{"formula": "rhombohedral BaFe2HfO6", "sg": "R32", "xc": "revTPSS", "density of states within about 0.2 eV of the Fermi level [states/eV per atom]": 0.485, "spin polarisation near the Fermi level [%]": -51.38, "largest spin moment on one atom [μB]": 2.762}
{"formula": "tetragonal MoCoZn2", "sg": "P4/mmm", "xc": "WC", "net magnetic moment [μB per atom]": 0.40}
{"formula": "t-ZrO2", "xc": "PBEsol", "lowest optical phonon at the zone centre (negative if imaginary) [cm⁻¹]": 118.0}
{"formula": "orthorhombic SrCaTi2O6", "sg": "Cmmm", "case": "ε_biax = +1% in the (001) plane", "xc": "RPBE+U", "volume [Å³ per atom]": 12.4}
{"formula": "CsN2", "sg": "I4/mmm", "xc": "PBE", "formation energy [eV per atom]": -0.38}
{"formula": "cubic BaTiO3", "xc": "PET-OMat-S (machine-learned potential)", "volume [Å³ per atom]": 13.1, "experimental value": "volume = 12.86 Å³/atom (diffraction)"}
{"formula": "orthorhombic IrCu3", "sg": "Cmmm", "case": "P = 8 GPa", "xc": "r2SCAN", "volume [Å³ per atom]": 12.2}
{"formula": "baddeleyite-type TiO2", "sg": "P2_1/c", "case": "ε_biax = -0.5% in the (010) plane", "xc": "PBEsol", "mean electron effective mass [electron masses]": 1.62, "experimental value": "unstrained TiO2 (anatase, I41/amd): electron mass = 1 m_e (approximate)"}
{"formula": "hexagonal ReSSe", "sg": "P-6m2", "xc": "PBE+D3(BJ)", "remark": "without LO-TO splitting", "highest zone-center phonon frequency [cm⁻¹]": 345}
{"formula": "MnFeCo2Ni4", "sg": "Pmm2", "case": "+2.4% uniaxial strain along [001]", "xc": "PBEsol", "net magnetic moment [μB per atom]": 1.38}
{"formula": "hexagonal Ta2NbC3", "sg": "P-6m2", "xc": "PBEsol", "calculated band gap [eV]": 0.00}
{"formula": "trigonal Al4TeSe2S", "sg": "P3m1", "xc": "PET-MAD-S 1.6+D3(BJ) (machine-learned potential)", "remark": "without LO-TO splitting", "highest zone-center phonon frequency [cm⁻¹]": 452}
{"formula": "monoclinic MoP2", "sg": "C2/m", "xc": "PBEsol", "formation energy [eV per atom]": -0.62}
{"formula": "LaI2", "case": "2D sheet, ε_biax = +3.2% in plane", "xc": "PW91", "work function [eV]": 4.00}
{"formula": "monoclinic ordered GaAs0.5P0.5", "sg": "Cm", "case": "ε = +2% along [001], all other strain components zero", "xc": "HSE06@PBE", "calculated band gap [eV]": 1.74, "experimental value": "unstrained GaAs0.5P0.5 (alloy, F-43m): band gap = 2.0 eV (300 K)"}
{"formula": "YAl4N5", "sg": "Immm", "xc": "PBE", "mean electron effective mass [electron masses]": 0.47}